Simulation summary

ZnS (P3m1)
functional: PBEsol+D3
calculated smallest direct gap: 2.268 eV
experimental value: ZnS (F-43m): band gap 3.7 eV (295 K, optical transmission)

Hf3NbN4 (C2/c, #15)
functional: PBE
energy of formation: -1.6 eV/atom

Sn2GeSi (Pmm2)
functional: TPSS
remark: doubtful: it includes the strain energy of another functional's geometry
energy of formation: 0.1 eV/atom

Ba2SrWO6 (R-3, #148)
functional: PBEsol
calculated band gap: 3.0 eV

ordered In0.5Ga0.5YN2 (P-42m, #111)
functional: PET-OMAD-S+D3(BJ) (machine-learned potential)
shear modulus (Hill average): 39.05 GPa
Young's modulus (Hill average): 106.8 GPa
elastic constant C11: 179.6 GPa
elastic constant C12: 127.4 GPa
elastic constant C13: 106.8 GPa
elastic constant C33: 168.0 GPa

Ba3RhCrO6 (R-3c)
functional: PBE+U
energy of formation: -2.5 eV/atom

ZrN (P63/mmc)
functional: WC
density of states within about 0.2 eV of the Fermi level: 0.275 states/eV per atom

LiOH (P4/nmm, #129), +0.75% uniaxial strain along [100]
functional: PBE+D3(BJ)
energy relative to the unstrained cell: 0.053 meV/atom
uniaxial stress, positive in tension: 0.515 GPa

rock-salt NaF, -2% uniaxial strain along [110]
functional: PBE
lowest optical phonon at the zone centre (negative if imaginary): 217.6 cm⁻¹

La3Co4Ga4 (Immm)
functional: PBE
net moment: 0.4 μB/atom

Fe5Mo3 (Im-3m), +2.4% biaxial strain in the (111) plane
functional: PBE
lattice constant a: 5.997 Å
density: 8.742 g/cm³
mean distance to the nearest neighbour: 2.525 Å
shortest distance from Mo to its first shell of neighbours: 2.525 Å
longest distance from Mo to its first shell of neighbours: 2.620 Å
strain normal to the (111) plane: -1.787 %

FeCo2PtNi4 (P-4m2)
functional: RPBE
net moment: 1.2 μB/atom

TiWRuCu (P4mm)
functional: PET-OMat-S (machine-learned potential)
lowest optical phonon at the zone centre (negative if imaginary): 152.1 cm⁻¹

ordered Hf0.25Ti0.75O2 (Cm, #8), at 20 GPa
functional: PBE
calculated band gap: 2.9 eV

Sc2InBN4 (P2/m, #10)
functional: PBE
mean electron mass: 0.35 m_e

ZnSiN2 (R3m, #160)
functional: HSE06
calculated band gap: 2.0 eV

PbGe3Se4 (Pm, #6)
functional: r²SCAN+rVV10
energy of formation: -0.3 eV/atom

wurtzite GaAs
functional: rSCAN
energy of formation: -0.4 eV/atom
experimental value: GaAs (F-43m): formation enthalpy -17 kcal/mol (298 K)

BaFe2B2O6 (I4/mcm, #140)
functional: PBE+U
largest spin moment on one atom: 3.740 μB

ordered ZnSe0.25Te0.75 (R3m, #160), +0.75% uniaxial strain along [0001]
functional: Stillinger-Weber (force field)
volume: 27 Å³/atom

PbGeH8 (Amm2, #38), on the lattice of PbSnH8
functional: rev-vdW-DF2
density of states within about 0.2 eV of the Fermi level: 0.196 states/eV per atom

ZrRuAs (P-62m, #189)
functional: revPBE
calculated band gap: 0.0 eV
experimental value: band gap 0 eV (Fe2P type, a metal, no gap)

ordered In0.5Ga0.5Se (R3m, #160), +1.5% uniaxial strain along [1-100]
functional: rev-vdW-DF2
energy relative to the unstrained cell: 1.130 meV/atom
uniaxial stress, positive in tension: 0.926 GPa

La2SSe2 (P-6m2)
functional: PBE
lattice constant a: 4.635 Å
lattice constant c: 9.438 Å
density: 4.425 g/cm³
mean distance to the nearest neighbour: 2.923 Å
shortest distance from S to its first shell of neighbours: 2.676 Å
longest distance from S to its first shell of neighbours: 2.676 Å

W2PtReS8 (P3m1, #156)
functional: rVV10
density of states within about 0.4 eV of the Fermi level: 0.440 states/eV per atom
spin polarisation near the Fermi level: 6.12 %
largest spin moment on one atom: 0.249 μB

B2 TiAu
functional: PBE
volume: 18 Å³/atom
experimental value: volume 17.23 Å³/atom (diffraction)

Li6CS (P-6m2, #187)
functional: PET-OMat-S (machine-learned potential)
lowest optical phonon at the zone centre (negative if imaginary): 119.6 cm⁻¹

InGaAlP3 (P3m1)
functional: HSE06@PBE
calculated band gap: 1.9 eV

ordered Si3.5Ge1.5C2 (Cm, #8), +1.5% uniaxial strain along [001]
functional: PBE
lattice constant a: 25.08 Å
lattice constant b: 3.336 Å
lattice constant c: 4.948 Å
density: 3.783 g/cm³
mean distance to the nearest neighbour: 2.023 Å
shortest distance from Si to its first shell of neighbours: 1.904 Å

ordered In0.5Ga0.5P0.5As0.5 (Pmm2, #25)
functional: r²SCAN+D3(BJ)
calculated band gap: 0.5 eV

Gd2ScNbO7 (Imma, #74)
functional: PBE+U
lattice constant a: 7.377 Å
lattice constant b: 7.524 Å
lattice constant c: 10.52 Å

SnCN2H5Cl3 (Amm2, #38)
functional: PBE+D3
volume: 16 Å³/atom